Calculated properties

According to DFT (PBE), α-quartz GeO2 (P3221) (+1% biaxial strain in the (10-10) plane) has a lattice parameter c of 5.824 Å, a calculated density of 3.979 g/cc, a mean distance to the closest neighbouring atom of 1.767 Å, a smallest first-neighbour distance of germanium of 1.766 Å, a maximum first-shell bond length around germanium of 1.772 Å and a relative change in the (10-10) interplanar spacing of -0.700 %. In experiments on unstrained GeO2 (alpha-quartz type, P3221), a = 4.987, c = 5.652 Å (300 K, diffraction). In experiments on unstrained GeO2 (trigonal, P3121), the density is 4.21 g/cm³. According to DFT (PBE), MnFe2 (P-3m1) (+1.5% biaxial strain in the (0001) plane) has a magnetic moment of 1.7 μ_B/atom.